formula & space group & case & method & remark & result & experiment \\
\hline
FePd5 & Cmmm & (010) surface, 11.4 Å film & r2SCAN & - & density of states within about 0.2 eV of the Fermi level 0.757 states/eV per atom; spin polarisation near the Fermi level -47.44 %; largest spin moment on one atom 3.528 μB & - \\
CoHfInNi & F$\bar{4}$3m, No. 216 & point defect $\mathrm{Fe_{Ni}}$, 1 out of 8 & r2SCAN & - & substitution energy 1.09 eV & - \\
AgScSe$_2$ & R3m, No. 160 & point defect $\mathrm{S_{Se}}$ (6-fold site), 1 out of 14 & r²SCAN+D3(BJ)-ATM+SOC & doubtful: it includes the strain energy of another functional's geometry & substitution energy -0.40 eV & - \\
Al$_8$AsCd$_2$P$_5$Sb$_2$Se$_2$ & Pm, No. 6 & - & WC & - & theoretical band gap 0.63 eV & - \\
Al$_2$CTa$_3$ & P4$_1$32, No. 213 & point defect $\mathrm{Cd_{Al}}$, dopant: Cd, 6.25% & HSE06 & - & theoretical gap between filled and empty levels 0.000 eV & - \\
(10$\bar{1}$0)-oriented Cd$_3$SSe$_2$ surface & P6$_3$mc, No. 186 & slab thickness = 7.3 Å & LDA & - & ionization energy 5.86 eV & - \\
AgLa$_2$PdSb$_4$ & P$\bar{4}$m2, No. 115 & point defect $\mathrm{Au_{Pd}}$, 1 out of 4 & PBEsol & - & substitution energy 0.23 eV & - \\
β-USi2 & P6/mmm & (11-20) surface, 8.0 Å film & LDA & - & net magnetic moment 0.52 μB/atom & - \\
AuCu$_4$In & F$\bar{4}$3m, No. 216 & - & AM05 & - & density of states within about 0.4 eV of the Fermi level 0.341 states/eV per atom & - \\
XA-type CoFe$_2$Si & - & point defect $\mathrm{Rh_{Co}}$, 1 out of 8 & PBEsol+DMFT & - & largest lasting moment of a d shell in the paramagnet 2.451 μB; largest instantaneous moment of a d shell 2.684 μB & - \\
Br$_2$ClCs$_3$ & P$\bar{3}$m1, No. 164 & - & HSE06 & - & formation energy -2.01 eV/atom & - \\
4H-GaSe & - & two-dimensional structure, thickness 1 layer & HSE06@PBE & - & theoretical band gap 2.90 eV & GaSe (P63mc): band gap 2.3 eV (film, 3 layers, 77 K, scanning tunnelling spectroscopy) \\
Cu$_2$Nb & I4/mmm, No. 139 & - & PBEsol & - & formation energy 0.06 eV/atom & - \\
HfTiMoSi6 & P2 & - & HSE06 & - & density of states within about 0.4 eV of the Fermi level 0.223 states/eV per atom & - \\
(11$\bar{2}$0)-oriented Ca$_2$MgO$_3$ surface & P$\bar{3}$m1, No. 164 & slab thickness = 8.1 Å & HSE06 & - & electron affinity 1.26 eV & - \\
BiSb$_5$Sc$_8$ & I$\bar{4}$, No. 82 & point defect $\mathrm{As_{Sb}}$ (site 1 of 2), 1 out of 10 & MS2 & doubtful: it includes the strain energy of another functional's geometry & substitution energy -0.55 eV & - \\
β-CdO$_4$U & - & neutral point defect $\mathrm{V_{U}}$, pure-element reservoirs, 24-atom supercell & mBEEF & doubtful: it includes the strain energy of another functional's geometry & formation energy 20.42 eV & - \\
Ir$_3$Mn & P6$_3$/mmc, No. 194 & - & PBEsol & not the ground state & bulk modulus 319 GPa & - \\
SrIn2SnO6 & R3 & neutral In-on-Sn antisite, 40-atom cell, from the pure elements & TM & doubtful: it includes the strain energy of another functional's geometry & formation energy 2.36 eV & - \\
ZrRu2SiGe & I4mm & - & AM05 & - & density of states within about 0.4 eV of the Fermi level 0.473 states/eV per atom & - \\
(100)-oriented AuCu$_5$ surface & Cmmm, No. 65 & slab thickness = 5.5 Å & PBEsol & - & density of states within about 0.2 eV of the Fermi level 0.400 states/eV per atom & - \\
(001)-oriented CdGeSe$_4$Tl$_2$ surface & I$\bar{4}$2m, No. 121 & slab thickness = 6.7 Å & r2SCAN & - & ionization energy 5.56 eV & - \\
(100)-oriented Si$_4$W$_3$ surface & I4/mmm, No. 139 & slab thickness = 6.3 Å & r²SCAN+SOC & - & surface energy 3.05 J/m2 & - \\
beta-Nb2C & P-31m & Rh substituting for Nb, 1 in 18 & r2SCAN & - & density of states within about 0.4 eV of the Fermi level 0.427 states/eV per atom & - \\
ordered Ta$_2$CSi$_{0.5}$Ge$_{0.5}$ & P$\bar{6}$m2, No. 187 & neutral point defect $\mathrm{Ge_{Si}}$, 32 atoms per supercell & r2SCAN & - & density of states within about 0.4 eV of the Fermi level 0.316 states/eV per atom & - \\
AsCuOTh & P4/nmm, No. 129 & - & PBEsol & - & formation energy -1.99 eV/atom & - \\
Cl$_2$CuGaI$_2$ & P1, No. 1 & neutral point defect $\mathrm{V_{I}}$ (site 2 of 2), 36 atoms per supercell & LDA & - & net spin moment of the cell 1 μB; largest spin moment on one atom 0.509 μB & - \\
Pt$_4$S$_3$Se$_7$Ti & P3m1, No. 156 & point defect $\mathrm{P_{S}}$ (site 1 of 3), 1 out of 9 & rev-vdW-DF2 & - & density of states within about 0.4 eV of the Fermi level 0.243 states/eV per atom & - \\
InPt$_2$U$_2$ & P4/mbm, No. 127 & - & PBEsol+D3(BJ)-ATM & not the ground state & theoretical band gap 0.00 eV & band gap 0 eV (U3Si2 type, a metal, no gap) \\
ordered Ga$_2$Se$_{0.5}$S$_{0.5}$Te$_2$ & Cm, No. 8 & - & MVS & - & mean electron effective mass 0.32 m_e & - \\
FePdTe$_2$ & P$\bar{3}$m1, No. 164 & - & PET-OMat-S (machine-learned potential) & - & formation energy -0.13 eV/atom & - \\
ordered Hf$_{0.5}$Zr$_{0.5}$In$_{0.5}$Al$_{0.5}$ & P4mm, No. 99 & neutral point defect $\mathrm{In_{Al}}$, pure-element reservoirs, 32-atom supercell & PBEsol & - & formation energy 0.41 eV & - \\